formula & space group & system & measured & method & remark & result \\
\hline
Sr$_3$Cr$_2$O$_8$ & #166 & uniaxial [0001] strain of -0.75% & unstrained Sr3Cr2O8 (monoclinic, orbitally ordered, C2/c): saturation moment per atom 0.1515 μB (single crystal, in a saturating field, 1.5 K, pulsed high-field magnetisation) & DFT-PBEsol & - & total magnetic moment per atom 0.2 μ_B/atom \\
SiPd$_2$ & #139 & - & - & AM05 & - & near-Fermi-level density of states (DOS, window half-width ≈ 0.4 eV) 0.334 states/eV per atom \\
La$_2$CrCu$_3$P$_4$ & #115 & - & - & MS1 & - & calculated band gap 0.0 eV \\
RbTe & #55 & [100] axis strained by +2.4%, remaining dimensions unchanged & - & HSE06@PBE & - & calculated band gap 1.6 eV \\
Al$_2$CF$_2$ & #166 & - & - & evGW0@r2SCAN & - & calculated smallest valence-to-conduction band gap at the same k-point 3.166 eV \\
TiHf$_2$NbO$_8$ & #8 & uniaxial [001] strain of +2.4% & - & revTPSS & doubtful: the average over energy may be far from the value at the Fermi level itself, and can even change the other way & near-Fermi-level density of states (DOS, window half-width ≈ 0.4 eV) 0.508 states/eV per atom \\
HfVO$_4$ & #119 & - & - & DFT-PBEsol & - & total magnetic moment per atom 0.2 μ_B/atom \\
Ge$_5$Si$_{10}$C & #156 & (0001)-plane biaxial strain: +2%, cell clamped out of plane & - & PET-OMAD-S (machine-learned potential) & - & strain energy 9.813 meV per atom; average of the two in-plane principal stresses (tension taken as positive) 3.801 GPa \\
Cr$_2$NbTe$_6$ & #162 & - & - & SCAN+rVV10 & not the ground state & near-Fermi-level density of states (DOS, window half-width ≈ 0.2 eV) 0.359 states/eV per atom; spin polarisation near the Fermi level 17.66 %; largest local spin magnetic moment μ$_{spin}$ 3.019 μB \\
Cs$_2$CdF$_4$ & #139 & - & - & HSEsol & - & B$_0$ 39 GPa \\
MgTi$_2$C & #166 & shear strain of +3.6% between the [11$\bar{2}$0] and [0001] directions & - & v2-sregTM & - & near-Fermi-level density of states (DOS, window half-width ≈ 0.2 eV) 0.492 states/eV per atom; mean magnitude of the group velocity on the Fermi surface 2.912 10⁵ m/s \\
Cd2Hg3S2Te3 & Imm2 & at 3 GPa & - & PET-OMat-S (machine-learned potential) & - & mean atomic volume 25 Å³/atom \\
AgPd2Sn4 & R-3m & - & - & PET-OMat-S (machine-learned potential) & - & B$_0$ 71 GPa \\
In$_5$Ga$_3$Sb$_4$As$_4$ & #160 & - & - & hybrid DFT (HSE06) & - & calculated band gap 0.0 eV \\
Hf$_2$ZrNbS$_8$ & #156 & 8 GPa & - & rev-vdW-DF2 & - & calculated band gap 0.0 eV \\
BGO & #139 & - & Bi4Ge3O12 (eulytite, I-43d): band gap 4.1 eV (298 K, approximate) & HSE06+D3(BJ) & - & calculated band gap 2.5 eV \\
TiNb$_5$Al$_2$ & #115 & - & - & DFT (r2SCAN) & - & ρ 6.798 g/cm³; average nearest-neighbor distance 2.645 Å; lattice parameter along the a axis 5.157 Å; unit-cell edge length c 5.202 Å; average Nb-site bond length (14 nearest neighbors) 3.006 Å \\
potassium peroxide & #64 & uniaxial [100] strain of -1.5% & - & DFT-PBEsol & doubtful & direction-averaged hole mass m$_h$ (harmonic mean) 4.805 m0 \\
post-perovskite MgGeO3 & Cmcm & at 2 GPa & MgGeO3 (C2/c) at ambient pressure: volume 10.88 Å³/atom (293 K, diffraction) & hybrid DFT (HSE06) & - & mean atomic volume 9 Å³/atom \\
ordered SnS$_{0.5}$Se$_{0.5}$ & - & ultrathin sheet & - & HSE06@PBE & - & calculated band gap 1.4 eV \\
Co$_9$AgCu$_2$ & #2 & (001)-plane biaxial strain: -1.5%, cell clamped out of plane & - & hybrid DFT (HSE06) & - & calculated band gap 0.0 eV \\
LaPtPdIn$_2$ & #129 & shear strain of +2.25% between the [110] and [001] directions & - & OFR2 & doubtful & near-Fermi-level density of states (DOS, window half-width ≈ 0.2 eV) 0.676 states/eV per atom \\
BaAl$_2$ZrO$_6$ & #14 & 10 GPa & - & DFT-PBEsol & doubtful: two programs disagree under PBEsol & electron effective mass m* 0.80 m0 \\
Ba$_2$TaPbO$_6$ & #123 & - & - & hybrid DFT (HSE06) & - & B$_0$ 118 GPa \\